Crystal; Symmetry; System; experiment; Theory; Remark; Result
tetragonal Ti2RuFe; P4/mmm; -; -; RPBE; -; mean magnitude of the group velocity on the Fermi surface 3.696 10⁵ m/s
V3Rh2PtGa3; P-62m; -; -; GGA-PBE; -; largest single-site spin moment (m_max) 0.000 μ_B
rhombohedral ordered K0.5Na0.5I; R-3m; -; -; GGA-PBEsol; -; "elastic stiffness constant C13 11.37 GPa; elastic stiffness constant C33 22.62 GPa; elastic stiffness constant C44 10.78 GPa; Poisson's ratio ν_H in the Hill approximation 0.283; longitudinal wave velocity of the polycrystalline aggregate 2.643 km/s; polycrystalline transverse sound velocity 1.455 km/s"
trigonal Sn3SeTe2; P-3m1; -; -; GGA-PBEsol; doubtful: it includes the strain energy of another functional's geometry; ΔH_f -0.32 eV/atom
orthorhombic Ba3Ti2SnO9; Cmmm; -; -; GGA-PBE; -; cell volume per atom 13.6 Å³/atom
ScNbSe6; -; nanosheet; -; GGA-PBEsol; -; calculated bandgap energy 0.00 eV
orthorhombic ordered In0.5Al0.5N; Pmc21; -; In0.5Al0.5N (alloy, wurtzite, P63mc): optical gap = 2.56 eV (film, sputtered on sapphire, degenerate n-type 10^20-10^21 cm-3, Burstein-Moss shifted); HSE06@PBE; -; calculated bandgap energy 2.52 eV
tetragonal gadolinium copper oxide (Gd2CuO4); I4/mmm; -1.5% uniaxial strain along [110]; -; GGA-PBEsol; doubtful; "average DOS within approximately ±0.2 eV of the Fermi level 0.107 states/eV per atom; spin polarization P close to the Fermi level 9.83 %"
InGaAl3N5; R3m; -; -; r²SCAN; -; calculated bandgap energy 1.60 eV
cubic SrTiO3; Pm-3m; -; band gap = 3.2 eV (powder, photoelectrochemical photocurrent spectrum); PBEsol0; -; calculated bandgap energy 3.96 eV
In6N5P; P3m1; -; -; r²SCAN; -; cell volume per atom 17.1 Å³/atom
rhombohedral zirconium nitride iodide (ZrNI); R-3m; -0.5% biaxial strain in the (0001) plane; "unstrained ZrNI (FeOCl type, Pmmn): density = 5.31 g/cm³ (X-ray density, X-ray powder diffraction); unstrained ZrNI (R-3m): a = 3.718, c = 31.381 Å (single crystal, single-crystal X-ray diffraction)"; PBE+D3(BJ); -; "unit-cell parameter a 3.688 angstrom; cell parameter along the c axis 31.29 angstrom; density 6.274 g/cm^3; mean NN distance 2.461 angstrom; minimum distance from N to its nearest neighbors 2.158 angstrom; longest N–X distance (X = first-shell neighbor) 2.167 angstrom"
orthorhombic ZrSnSe4; Cmmm; at 6 GPa; -; PET-OMAD-S (machine-learned potential); -; cell volume per atom 24.4 Å³/atom
tetragonal Sr2RuNbO6; P4/mmm; -2% uniaxial strain along [110]; -; PW91; -; net magnetic moment μ 0.12 Bohr magnetons per atom
Ti3SnS8; P-4m2; at 10 GPa; -; GGA-PBE; -; cell volume per atom 17.5 Å³/atom
rhombohedral lanthanum iron oxide; -; no spin; -; SCAN; -; "average DOS within approximately ±0.2 eV of the Fermi level 1.180 states/eV per atom; E − E_FM (reference started ferromagnetic) 723.2 meV per Fe atom"